DFT results

## SrZn2O3 (Cmc21)
GGA-PBEsol results
fully quasi-harmonic average linear thermal expansivity at 300 K using the PBEsol functional: 5.6 10⁻⁶/K
fraction of the positive expansion contribution compensated by NTE modes (mode Grüneisen parameter γ_i < 0) at 300 K, calculated with PBEsol: 18 %
minimum principal thermal expansion coefficient at 300 K (PBEsol): -3.9 10⁻⁶/K
highest principal thermal expansivity at 300 K calculated with the PBEsol functional: 17.4 10⁻⁶/K

## spinel zinc gallium oxide
GGA-PBEsol results
fully quasi-harmonic average linear thermal expansivity at 300 K using the PBEsol functional: 7.2 10⁻⁶/K
fraction of the positive expansion contribution compensated by NTE modes (mode Grüneisen parameter γ_i < 0) at 300 K, calculated with PBEsol: 0.00 %

## fergusonite lanthanum orthoniobate
GGA-PBEsol results
fully quasi-harmonic average linear thermal expansivity at 300 K using the PBEsol functional: 14.3 10⁻⁶/K
fraction of the positive expansion contribution compensated by NTE modes (mode Grüneisen parameter γ_i < 0) at 300 K, calculated with PBEsol: 0.00 %
expt.: linear thermal expansion coefficient = 16 10⁻⁶/K (polycrystal, 100% dense, 323 to 773 K, dilatometry)

## chromium gallium carbide MAX phase (P63/mmc)
GGA-PBEsol results
fully quasi-harmonic average linear thermal expansivity at 300 K using the PBEsol functional: 9.6 10⁻⁶/K
fraction of the positive expansion contribution compensated by NTE modes (mode Grüneisen parameter γ_i < 0) at 300 K, calculated with PBEsol: 0.00 %

## La4Bi3 (I-43d)
GGA-PBEsol results
fully quasi-harmonic average linear thermal expansivity at 300 K using the PBEsol functional: 12.3 10⁻⁶/K
fraction of the positive expansion contribution compensated by NTE modes (mode Grüneisen parameter γ_i < 0) at 300 K, calculated with PBEsol: 0.00 %

## ErPm3 (P63/mmc)
GGA-PBEsol results
fully quasi-harmonic average linear thermal expansivity at 300 K using the PBEsol functional: 7.1 10⁻⁶/K
fraction of the positive expansion contribution compensated by NTE modes (mode Grüneisen parameter γ_i < 0) at 300 K, calculated with PBEsol: 6 %

## BaZnSbF (P4/nmm)
GGA-PBEsol results
fully quasi-harmonic average linear thermal expansivity at 300 K using the PBEsol functional: 19.5 10⁻⁶/K
fraction of the positive expansion contribution compensated by NTE modes (mode Grüneisen parameter γ_i < 0) at 300 K, calculated with PBEsol: 0.00 %

## Co7Fe (Fm-3m)
GGA-PBEsol results
fully quasi-harmonic average linear thermal expansivity at 300 K using the PBEsol functional: 10.9 10⁻⁶/K
fraction of the positive expansion contribution compensated by NTE modes (mode Grüneisen parameter γ_i < 0) at 300 K, calculated with PBEsol: 0.00 %

## Ta2Co6B (Fm-3m)
GGA-PBEsol results
fully quasi-harmonic average linear thermal expansivity at 300 K using the PBEsol functional: 7.7 10⁻⁶/K
fraction of the positive expansion contribution compensated by NTE modes (mode Grüneisen parameter γ_i < 0) at 300 K, calculated with PBEsol: 0.00 %

## Ni2Fe3 (I4/mmm)
GGA-PBEsol results
fully quasi-harmonic average linear thermal expansivity at 300 K using the PBEsol functional: 11.1 10⁻⁶/K
fraction of the positive expansion contribution compensated by NTE modes (mode Grüneisen parameter γ_i < 0) at 300 K, calculated with PBEsol: 0.00 %

## zircon-type ZrSiO4
GGA-PBEsol results
fully quasi-harmonic average linear thermal expansivity at 300 K using the PBEsol functional: 2.8 10⁻⁶/K
fraction of the positive expansion contribution compensated by NTE modes (mode Grüneisen parameter γ_i < 0) at 300 K, calculated with PBEsol: 18 %
minimum principal thermal expansion coefficient at 300 K (PBEsol): 2.0 10⁻⁶/K
highest principal thermal expansivity at 300 K calculated with the PBEsol functional: 4.5 10⁻⁶/K
expt.: linear thermal expansion coefficient = 4.62 10⁻⁶/K (zircon, 298 to 1273 K)